{"compound": "Co2Al3", "space_group": "C2/m", "method": "PBEsol", "formation energy per atom [eV atom⁻¹]": -0.38}
{"compound": "Li2Sr2CTe (100) surface", "space_group": "Pmn2_1", "system": "8.2 Å thick film", "method": "PBEsol", "E_vac − E_VBM [eV]": 2.51}
{"compound": "ordered In0.5Ga0.5As0.5Sb0.5 (11-20) surface", "space_group": "P3m1", "system": "8.6 Å thick film", "method": "vdW-DF-cx", "remark": "doubtful: it includes the strain energy of another functional's geometry", "γ_surf [J m⁻²]": 0.54}
{"compound": "SbSeI", "space_group": "Pnma", "system": "neutral vacant Se site, relative to the pure elements, supercell of 24 atoms", "method": "LDA", "remark": "doubtful: it includes the strain energy of another functional's geometry", "ΔEf [eV]": 1.40}
{"compound": "CrFeSeTe", "space_group": "P3m1", "method": "vdW-DF-cx", "net spin moment [μ_B/atom]": 1.00}
{"compound": "TaV", "space_group": "P2_1/m", "method": "RPBE", "density of states within about 0.2 eV of the Fermi energy [states/eV per atom]": 1.544, "Fermi-surface average of vF [10⁵ m/s]": 3.152}
{"compound": "ordered Zr0.5Ti0.5Si2 (110) surface", "space_group": "F222", "system": "6.4 Å thick film", "method": "PBE", "density of states within about 0.2 eV of the Fermi energy [states/eV per atom]": 0.527}
{"compound": "WS2", "space_group": "P6_3/mmc", "system": "isolated sheet, 3 monolayers", "method": "rev-vdW-DF2", "electron affinity (EA) [eV]": 4.15, "measured": "WS2 (R3m): electron affinity 3.62 eV (film, 1 layer, inverse photoemission with UPS)"}
{"compound": "ordered Sn0.5Ge0.25Si0.25O2", "space_group": "C2", "method": "HSE06@PBE", "calculated largest energy gap near the Fermi level [eV]": 4.409, "calculated highest occupied to lowest unoccupied eigenvalue gap [eV]": 4.409}
{"compound": "InAlPAs", "space_group": "P3m1", "system": "C substituting for As, 1 in 9", "method": "PBE+D3(BJ)", "remark": "doubtful: it includes the strain energy of another functional's geometry", "substitution energy E_sub [eV]": 1.98}
{"compound": "PtSSe", "system": "neutral S on the Se site in a sheet, relative to the pure elements, supercell of 36 atoms", "method": "PBEsol", "ΔEf [eV]": -0.14}
{"compound": "ordered Hf0.5Ti0.5Si2 (110) surface", "space_group": "F222", "system": "6.3 Å thick film", "method": "PET-OMat-S (machine-learned potential)", "γ_surf [J m⁻²]": 1.95}
{"compound": "ordered Mg0.5Zn0.5O", "space_group": "P3m1", "method": "PBE", "C44 [GPa]": 43.42, "Poisson's ratio (Hill)": 0.336, "aggregate compressional wave velocity VP [km s⁻¹]": 6.615, "transverse wave speed cT in a polycrystalline solid [km s⁻¹]": 3.285, "θD^el [K]": 476.0}
{"compound": "HCu2PO5", "space_group": "Pnnm", "method": "PBE", "maximum site-projected spin moment [Bohr magnetons]": 0.654}
{"compound": "Ta2NbP3 (10-10) surface", "space_group": "P-62m", "system": "19.7 Å thick film", "method": "r2SCAN", "γ_surf [J m⁻²]": 2.65}
{"compound": "CdHfCl6", "space_group": "R3", "method": "LDA", "calculated bandgap [eV]": 3.46}